Within PBE+U, tetragonal Sr₃FeMoO₇ (I4mm) is found to have a volume of 13.9 Å³ per atom. Within PBE0, trigonal YAlN₂ (P3m1) is found to have a theoretical smallest direct gap of 4.325 eV. Within MACE-MPA-0 (machine-learned potential), BaSrCaMgGe2O8 (P3m1) is found to have a volume of 14.0 Å³ per atom. hexagonal vanadium monoselenide (VSe) (P6₃/mmc) was studied in PBEsol, where its energy of formation equals -0.51 eV per atom. Within r2SCAN, tetragonal ruthenium dioxide (RuO₂) (P4₂/mnm) (-2.4% biaxial strain in the (001) plane) is found to have a density of states within about 0.2 eV of the Fermi level of 0.445 states/eV per atom. Within PBE+U, cubic SrTiO3 (Pm-3m) (-1.6% uniaxial strain along [111]) is found to have a lowest optical phonon at the zone centre (negative if imaginary) of 115.7 cm⁻¹. TlGaAs2 (P4/mmm) was studied in PBEsol, where its energy of formation equals 0.09 eV per atom. Within PBEsol, tetragonal ZrTi₂N₃ (I4/mmm) is found to have a density of states within about 0.2 eV of the Fermi level of 0.371 states/eV per atom. Within PBEsol, cubic iron monosilicide (FeSi) (P2₁3) (on the lattice of OsSi) is found to have a density of states within about 0.2 eV of the Fermi level of 0.922 states/eV per atom, a spin polarisation near the Fermi level of -75.09 %, a shear modulus (Hill average) of 58.82 GPa, a Young's modulus (Hill average) of 126.4 GPa, an elastic constant C11 of 101.1 GPa and an elastic constant C12 of 23.67 GPa. When unstrained FeSi (P213) is measured, the shear modulus is 116.5 GPa (ultrasonic interferometry with synchrotron X-rays), the Young's modulus is 312 GPa (polycrystal, 273 K, flexural resonance), the C11 is 316.7 GPa (single crystal, 300 K) and the C12 is 112.9 GPa (single crystal, 292.8 K, ultrasonic pulse-echo). rhombohedral thallium arsenic selenide (Tl₃AsSe₃) (R3m) was studied in TPSS, where its energy of formation equals -0.33 eV per atom. Within TPSS, orthorhombic HfTaNbZrO₈ (Cmm2) (remark: doubtful) is found to have a density of states within about 0.4 eV of the Fermi level of 0.500 states/eV per atom. Within PBEsol, monoclinic barium bismuthate (C2/m) (+2.4% biaxial strain in the (010) plane) is found to have a theoretical band gap of 0.00 eV. CuAu-type IrNb was studied in PBE, where its density of states within about 0.4 eV of the Fermi level equals 0.843 states/eV per atom. tetragonal TaRuN (P4/nmm) was studied in PBE, where its theoretical band gap equals 0.00 eV. Within PBEsol, orthorhombic Mo₂HfTiO₈ (Immm) (on the lattice of Zr2HfTiO8) is found to have a theoretical band gap of 0.00 eV. Within PBEsol, cubic lanthanum aluminate (-3% uniaxial strain along [111]) is found to have a volume of 10.6 Å³ per atom. As measured, unstrained LaAlO3 (Pm-3m) has a volume of 11.08 Å³/atom (diffraction). Within PBEsol, rhombohedral InAlO₃ (R32) (-0.5% biaxial strain in the (0001) plane) is found to have a lattice constant a of 5.163 Å, a lattice constant c of 13.65 Å, a density of 6.004 g/cm³, a mean distance to the nearest neighbour of 1.966 Å, a shortest distance from In to its first shell of neighbours of 2.071 Å and a longest distance from In to its first shell of neighbours of 2.277 Å. Within r2SCAN, hcp lanthanum (P6₃/mmc) (started as hcp) is found to have a density of states within about 0.2 eV of the Fermi level of 1.911 states/eV per atom, a mean Fermi velocity of 3.550 10⁵ m/s and an energy relative to the bcc structure of -90.28 meV/atom. tetragonal perovskite SRO (I4/mcm) (-1.2% uniaxial strain along [100]) was studied in PBEsol, where its density of states within about 0.2 eV of the Fermi level equals 0.542 states/eV per atom, its spin polarisation near the Fermi level equals -19.00 %, its largest spin moment on one atom equals 1.098 μB, its energy relative to the unstrained cell equals 1.109 meV/atom and its uniaxial stress, positive in tension equals -2.275 GPa. Measurements on unstrained SrRuO3 (Pnma) find an ordered moment of 1.4 μB (for Ru, neutron powder diffraction). trigonal In₂AlSb₂As (P3m1) was studied in PBEsol, where its volume equals 30.6 Å³ per atom. SnHfO4 (I41/a) (on the lattice of SnGeO4) was studied in revTPSS, where its hole mass (harmonic mean over directions) equals 1.565 m_e. Within vdW-DF-C09, tetragonal KRbH₂ (P4/mmm) is found to have a lowest optical phonon at the zone centre (negative if imaginary) of 45.36 cm⁻¹. Within rigid-ion Morse (force field), trigonal CaZn₅O₆ (P3m1) is found to have a volume of 12.6 Å³ per atom. cubic MnAg (Pm3̄m) was studied in LDA (remark: not the ground state; without LO-TO splitting), where its top optical phonon equals 206 cm⁻¹.